Computed values

Calculations on monoclinic LaPO<sub>4</sub> with r2SCAN+D4 yield a K<sub>0</sub> of 120 GPa. As measured, it has a bulk modulus of 125 GPa (single crystal, high-pressure single-crystal X-ray diffraction).
Calculations on wolframite-type MnWO4 with BLYP, Reuss's bound, as under hydrostatic pressure yield a K<sub>0</sub> of 105 GPa. When it is measured, the bulk modulus is 131 GPa (single crystal, high-pressure single-crystal diffraction of Macavei and Schulz).
Calculations on chalcopyrite CdGeAs<sub>2</sub> (I-42d) with SCAN yield a K<sub>0</sub> of 62 GPa. When it is measured, the bulk modulus is 70 GPa.
Calculations on α-Ti (P6<sub>3</sub>/mmc) with PET-OMat, Reuss's bound at 300 K, on a structure that the potential relaxed and DFT didn't yield a K<sub>0</sub> of 87 GPa. When it is measured, the bulk modulus is 105.1 GPa (α (hcp)).
With r2SCAN+D4, we obtain for Co<sub>3</sub>Al<sub>2</sub>Si<sub>3</sub>O<sub>12</sub> garnet a K<sub>0</sub> of 192 GPa.
Calculations on CeRhAs (Pnma) with GGA-PBE yield a K<sub>0</sub> of 103 GPa. In experiments on it, the bulk modulus is 70 GPa (250 K, synchrotron powder XRD in a diamond anvil cell to 2.5 GPa).
With vdW-DF3-opt2, we obtain for rock-salt LaTe (Fm-3m) a K<sub>0</sub> of 60 GPa. Experimentally, it has a bulk modulus of 60.6 GPa.
With LAK, we obtain for BaMgF4 (Cmc21) a K<sub>0</sub> of 62 GPa. When BaMgF4 (Cmc21) is measured, the bulk modulus is 60.65 GPa (orthorhombic, 293 K, adiabatic, Hill average of single-crystal constants, ultrasonic pulse).
Calculations on hcp Cd (P6<sub>3</sub>/mmc) with AM05 yield a K<sub>0</sub> of 54 GPa. When it is measured, the bulk modulus is 46.7 GPa (298 K, isothermal).
Calculations on scheelite-type PbMoO<sub>4</sub> with PBE+D3 (remark: D3 may have made this false) yield a K<sub>0</sub> of 65 GPa. Measurements on it find a bulk modulus of 64 GPa (scheelite type, high-pressure unit-cell compression).
With revPBE, we obtain for diamond cubic Si (Fd-3m) a K<sub>0</sub> of 86 GPa. In experiments on it, the bulk modulus is 97.9 GPa (diamond anvil XRD).
Calculations on C14 Laves phase TiCr<sub>2</sub> with GGA-PBE yield a K<sub>0</sub> of 198 GPa. Experimentally, TiCr2 (P63/mmc) has a bulk modulus of 159 GPa (C14).